compound  symmetry  system  method  remark  volume [Å³ per atom]  experiment
Mn2NiCuSb2  R3m  -0.8% uniaxial strain along [0001]  PET-OMat-S (machine-learned potential)  -  18.1  -
PtPd  Fd-3m  -  PET-MAD-S 1.6 (machine-learned potential)  -  15.1  -
Li2HgSn  F-43m, cubic  -  GGA-PBEsol  -  18.9  -
B2 NiAl  Pm-3m  -  GGA-PBEsol  -  11.7  volume = 11.96 Å³/atom (diffraction)
WMoN2  P3m1  +1% biaxial strain in the (0001) plane  PET-OMat-S (machine-learned potential)  -  10.3  -
Cs6CuAgO2  P-6m2, hexagonal  -  GGA-PBEsol  -  37.9  -
Ti3V2CN4  R-3m, rhombohedral  uniaxially strained by +1.2% along [11-20]  MACE-MPA-0 (machine-learned potential)  -  9.4  -
VSn4S9Se  P3m1, trigonal  (0001) plane strained biaxially by +1.2%  PBE+D3(BJ)  -  21.9  -
CoAgCu  P3m1, trigonal  (0001) plane strained biaxially by -1.5%  GGA-PBEsol  -  12.7  -
Cd7S5Se2  R3m, rhombohedral  -  Stillinger-Weber (force field)  -  25.6  -
hexagonal Gd2O3  P-3m1  -1% biaxial strain in the (0001) plane  r²SCAN  -  14.1  unstrained Gd2O3 (Ia-3): volume = 15.70 Å³/atom (diffraction)
VFeB  P-62m  -  MACE-MPA-0 (machine-learned potential)  -  9.2  -
A-type Lu2O3  P-3m1  -1.5% biaxial strain in the (0001) plane  PBE+D3  -  12.7  unstrained Lu2O3 (I213): volume = 13.94 Å³/atom (diffraction)
In3AlN3Sb  Pm  -  PET-OMat-S (machine-learned potential)  -  17.8  -
Cu4MgPb  P-6m2, hexagonal  pressure: 10 GPa  GGA-PBEsol  -  13.8  -
gamma-TiAl  -  -  r²SCAN  -  16.1  -
LiNbO3-type MnTiO3  -  -  GGA-PBEsol  -  10.5  MnTiO3 (R-3): volume = 10.89 Å³/atom (diffraction)
Co3Cu3Sn2  Pmm2  +1.2% uniaxial strain along [100]  SevenNet-0 (machine-learned potential)  -  13.5  -
AlB3N4  P-6m2, hexagonal  pressure: 6 GPa  MACE-MPA-0+D3(BJ) (machine-learned potential)  -  9.4  -
Sr2TaSnO6  P4/mmm, tetragonal  pressure: 2.5 GPa  GGA-PBE  doubtful: the k-mesh, or the interpolation on it, may be too coarse  13.9  -
Se  P3121, trigonal  (0001) plane strained biaxially by -1%  LDA  -  22.6  unstrained Se (P3121): volume = 26.10 Å³/atom (diffraction)
ordered Sc0.5Al0.5N  Pna21, orthorhombic  -  GGA-PBEsol  -  11.9  -
Fe3CoB4  Pm, monoclinic  uniaxially strained by +1.5% along [010]  PET-OMat-S (machine-learned potential)  -  7.9  -
AsF5  I4/m, tetragonal  -  SevenNet-0+D3(BJ) (machine-learned potential)  -  13.9  AsF5 (P63/mmc): volume = 15.42 Å³/atom (diffraction)
GaAlNSb  Pmc21, orthorhombic  -  MACE-MPA-0 (machine-learned potential)  doubtful: it relaxed to a cell whose proportions differ from the given one's by over 8%  18.6  -
SnPbO2  P4mm, tetragonal  (001) plane strained biaxially by -4.5%  r2SCAN+rVV10  -  17.7  -
β-Y2Si2O7  -  -  GGA-PBE  -  13.3  volume = 12.91 Å³/atom (100 K, diffraction)
W3MoS6Se2  P3m1, trigonal  -  MACE-MPA-0+D3(BJ) (machine-learned potential)  -  18.5  -
MnAuSb  F-43m  -  r²SCAN  not the ground state  22.1  volume = 21.58 Å³/atom (diffraction)
ZrTiS4  I-4m2  -  GGA-PBEsol  -  21.1  -
WC-type CrC  P-6m2, hexagonal  -  MACE-MPA-0 (machine-learned potential)  -  8.2  -
GaAl2B2As5  Imm2, orthorhombic  uniaxially strained by -1% along [100]  GGA-PBEsol  -  18.7  -